With r2SCAN, we obtain for SnPtLu (P-62m) a ρ × λ (worst axis) of 47.1 ×10⁻¹⁶ Ω m².
With GW (G0W0@r2SCAN), we obtain for matlockite-type barium fluoride chloride (P4/nmm) a calculated minimum direct band gap of 8.62 eV, a quasiparticle renormalization factor Z at the VBM of 0.81, a QP weight at the CBM of 0.87, a calculated E_gap with SO coupling of 8.58 eV and a calculated minimum direct band gap with spin-orbit coupling of 8.58 eV.
Calculations on IrTlRbCl6 (P312) with HSE06 yield a calculated minimum direct band gap of 0.76 eV.
Calculations on CaUP2O8 (Pnma) with r2SCAN+U yield a mean atomic volume of 12.5 Å³ per atom. When it is measured, the volume is 12.39 Å³/atom (diffraction).
Calculations on SmPS (Pnma) with r2SCAN yield a formation enthalpy of -1.82 eV atom⁻¹.
Calculations on KAs2Se4 (P-1) with r2SCAN+rVV10 yield a formation enthalpy of -0.46 eV atom⁻¹.
Calculations on VCrLi2O4 (C2/m) with r2SCAN+U yield a local magnetic moment on Cr of 2.40 Bohr magnetons and a local magnetic moment on V of -1.49 Bohr magnetons.
Calculations on Ni2ScYSb2 (Pm) with r2SCAN yield a shear modulus G of 66.7 GPa, an E of 165 GPa, a Poisson coefficient of 0.24, a mass density of 6.86 g/cc, a K of 104 GPa and a universal anisotropic index of 0.09.
With r2SCAN, we obtain for In2RhLa (Cmcm) an average interband contribution to Im(ε) in the 800–2500 nm range of 24.
Calculations on AlNi15Ti4 (P4/mmm) with r2SCAN yield a mean atomic volume of 11.3 Å³ per atom.
Calculations on C9H19NO7 (P1) with HSE06 yield a calculated energy band gap of 6.56 eV.
Calculations on Rh4Ba2Si5 (Cmcm) with r2SCAN yield a percentage of solar radiation absorbed by an opaque slab of 51 %, a T_vis of a 10 nm film of 24 %, a width of the photon-energy range with hyperbolic dispersion of 0.00 eV and an average interband contribution to Im(ε) in the 800–2500 nm range of 21.
With r2SCAN, we obtain for Hg3Rb4F10 (I4/mmm) a mean Rb Bader volume of 27.1 Å^3, a mean Hg Bader volume of 17.4 Å^3 and a mean F Bader volume of 16.5 Å^3.
With r2SCAN+U, we obtain for CoGaAlO4 (P41) a bulk modulus B of 214 GPa.
With r2SCAN+rVV10, we obtain for FrNa2SbS4 (I-42m) a magnitude of the S quadrupole coupling constant of 32.3 MHz and a highest S NQR frequency of 16.2 MHz.
Calculations on C3H9ClN2O2 (P21) with r2SCAN + SOC yield a spin-splitting energy ΔE (VB) of 0.00 meV and a conduction band spin-splitting energy of 1 meV.